DFT (PBEsol) gives Ag3Al3F6N2 [P-4m2] (pressurized to 8 GPa) a DOS near EF (about ±0.4 eV) of 0.175 states/eV per atom. PBE+D3(BJ) gives NbS4W [P-6m2] (ε_biax = -1% in the (0001) plane) a calculated bandgap of 0.00 eV. DFT (PBE) gives Cd3S2Te [P3m1] (-3% (0001) biaxial strain, out-of-plane dimension fixed) a strain energy of 18.33 meV per atom and a mean in-plane stress σ∥ (positive = tensile) of -3.500 GPa. DFT (PBEsol) gives C40 niobium disilicide (ε_biax = -3.6% in the (0001) plane) a DOS near EF (about ±0.2 eV) of 0.444 states/eV per atom, a strain energy of 55.55 meV per atom and a mean in-plane stress σ∥ (positive = tensile) of -17.64 GPa. Stillinger-Weber (force field) gives 8H-zinc sulfide (ε_biax = -1% in the (10-10) plane) a strain energy of 1.317 meV per atom and a mean in-plane stress σ∥ (positive = tensile) of -1.111 GPa. PET-OMat-S (machine-learned potential) predicts that ordered Ta1.5Nb0.5O5 [Cm] (ε_biax = +0.75% in the (100) plane) has a volume per atom of 14.3 Å³/atom. HSEsol gives a 2D sheet of ordered W0.5Mo0.5S2 (-1.5% equibiaxial in-plane strain) an E_vac − E_CBM of 3.75 eV. optB86b-vdW predicts that GeBiSb3S7 [P3m1] has an electron band mass of 0.22 m_e. DFT (LDA) gives ordered Sn0.375Ge0.625 [P-43m] a volume per atom of 25.9 Å³/atom. hybrid DFT (HSE06) gives a sheet of WSeTe a calculated bandgap of 1.83 eV. DFT (PBEsol) predicts that Fe2MnNi6Pt3 [Pmm2] (ε_biax = +1.2% in the (100) plane) has a volume per atom of 12.1 Å³/atom. DFT (PBEsol) predicts that As2Ga3Sb [I-4m2] has a bulk modulus K of 61 GPa. DFT (LDA) gives NiPdSi2 [P21/m] a DOS near EF (about ±0.2 eV) of 0.323 states/eV per atom. DFT (PBEsol) predicts that ZrSi5N8 [Pm] has an electron band mass of 1.09 m_e. DFT (PBEsol) predicts that ordered Ge0.75Si0.25O2 [R-3] has a cell parameter a of 6.538 angstrom, a unit cell dimension c of 8.172 angstrom, a D_calc of 6.159 g cm⁻³, a mean nearest-neighbour distance of 1.853 angstrom, a shortest Ge nearest-neighbour distance of 1.892 angstrom and a longest Ge–neighbour distance in the first coordination sphere of 1.955 angstrom. DFT (PBE) gives GeSSe [Cc] a shortest Se nearest-neighbour distance of 2.394 angstrom and a longest Se–neighbour distance in the first coordination sphere of 2.397 angstrom. rev-vdW-DF2 predicts that MnPS3 [C2/m] (+2% biaxial strain in the (001) plane, other dimensions held) has a net magnetization of 0.00 μB/atom. DFT (LDA) predicts that BiFeMnO6Sr [R3] has a net magnetization of 0.79 μB/atom. DFT (PBE) gives LaAlO3 (lanthanum aluminate) [I4/mcm] (uniaxially strained by +1.5% along [001]) (remark: without LO-TO splitting) a maximum zone-center phonon frequency (no LO-TO splitting) of 721 cm^-1. PET-OMat-S (machine-learned potential) predicts that CaCu2P2 [I4/mmm] (using the CaPd2P2 cell parameters) has a lowest zone-centre optic mode frequency (negative when imaginary) of -51.46 cm^-1. DFT (r2SCAN) gives CoNi3 [R-3m] (-1.5% biaxial strain in the (0001) plane) a DOS near EF (about ±0.2 eV) of 0.998 states/eV per atom, a mean Fermi speed of 3.629 10⁵ m/s, a spin polarisation near the Fermi level of -72.86 % and a maximum local spin moment of 1.877 μ_B. In experiments on unstrained CoNi3 (alloy, Fm-3m), the ordered moment is 1.9 μB (for Co, neutron diffuse scattering). DFT (PBEsol) gives ordered Ta0.5Nb0.5NiSi2 [Pmmm] (pressurized to 2.5 GPa) a cell parameter a of 3.753 angstrom, a unit-cell edge length b of 4.638 angstrom, a unit cell dimension c of 6.112 angstrom, a D_calc of 7.861 g cm⁻³, a mean nearest-neighbour distance of 2.349 angstrom and an average distance from the Ni site to its 12 nearest neighbors of 2.634 angstrom. DFT (r2SCAN) predicts that Co2TiAl4 [Cm] has a DOS near EF (about ±0.2 eV) of 0.553 states/eV per atom. DFT (PBEsol) gives Mn2Ag4GaSi [R-3m] a calculated bandgap of 0.00 eV. DFT (PBEsol) gives Chevrel-phase Mo6PbS8 (ε_biax = +1.2% in the (0001) plane) a strain energy of 2.141 meV per atom and a mean in-plane stress σ∥ (positive = tensile) of 1.576 GPa. MACE-MPA-0 (machine-learned potential) predicts that GdLuO3 [P3m1] has a lowest zone-centre optic mode frequency (negative when imaginary) of 91.14 cm^-1. PBE+D3(BJ) predicts that HfPtS4 [P2/m] (remark: doubtful) has an orientationally averaged electronic relative permittivity εr,∞ of 12.47 and a directionally averaged long-wavelength refractive index of 3.532. AM05 gives O6RuSnSr2 [I4/m] (remark: doubtful: it includes the strain energy of another functional's geometry) a formation enthalpy of -1.92 eV per atom. DFT (LDA) gives Mo3WS5Se3 [P3m1] (+1.6% biaxial strain in the (0001) plane) a calculated direct gap Eg,dir of 1.203 eV. DFT (PBEsol) gives Cl2Li5N [R-3m] (pressurized to 3 GPa) a volume per atom of 12.5 Å³/atom. rigid-ion Morse (force field) predicts that Ba2O9Sn3Sr [P-3m1] has an elastic stiffness constant C44 of 89.83 GPa, a Poisson's ratio (Voigt–Reuss–Hill average) of 0.252, a longitudinal wave velocity of the polycrystalline aggregate of 6.336 km/s, a shear sound speed (polycrystalline) of 3.651 km/s and a ΘD (elastic) of 502.6 K. PET-OMat-S+D3(BJ) (machine-learned potential) gives ZrGeSiN4 [Cm] a volume per atom of 11.0 Å³/atom.